Computed values

With r2SCAN meta-GGA, we obtain for LiPr4CuO8 (Cmmm) a volume of 14.0 Å³ per atom.
With r2SCAN+rVV10, we obtain for the (2 1 0) facet of Cs4SnSe4 (P-43n) a surface energy of 0.30 J/m².
Calculations on Zn3Be4O7 (Cmc21) with DD-RSH-CAM with spin-orbit coupling yield a theoretical excess of the least direct gap over the band gap by DD-RSH-CAM of 0.00 eV.
With r2SCAN meta-GGA, we obtain for the (-111) surface of Ta35WN18 (P1) a surface energy of 2.87 J/m².
Calculations on InAl3N4 (Pmn21) with a fit to the RPA's screening (on r2SCAN's bands) yield an inverse range of the screening of 1.37 Å⁻¹.
Calculations on Li3CuS2 (P42/mcm) with HSE06 hybrid DFT yield a volume of 16.2 Å³ per atom.
Calculations on BaMg2Bi2 (P-3m1) with r2SCANh yield a volume of 34.2 Å³ per atom. In the lab, it shows a volume of 33.63 Å³/atom (diffraction).
Calculations on K incorporated on the Ba sublattice (K_Ba) in Ba3PtZrS6 (Cc) with r2SCAN, against HSE06's band edges yield a defect's donor level, below the conduction-band bottom of 1.98 eV, a defect's acceptor level, above the valence-band top of 0.59 eV, a defect's deepest level, from the nearer band edge of 0.59 eV, a peak energy of the acceptor's emission of 1.67 eV and a defect's classical barrier to capture of 1.61 eV.
With r2SCAN meta-GGA, we obtain for LaThCN (P4/nmm) an energy of formation of -0.96 eV per atom.
With r2SCAN meta-GGA, we obtain for CoNi4 (I4/m) a net moment of 0.95 μB per atom.
With r2SCAN meta-GGA, we obtain for ZrSi (Cmcm) an energy of formation of -0.80 eV per atom. In experiments on ZrSi (FeB type, Pnma), the formation enthalpy is -37 kcal/mol (298 K).
With r2SCAN meta-GGA, we obtain for the (221) surface of Ca2BiVO6 (Cmc21) a surface energy of 0.75 J/m².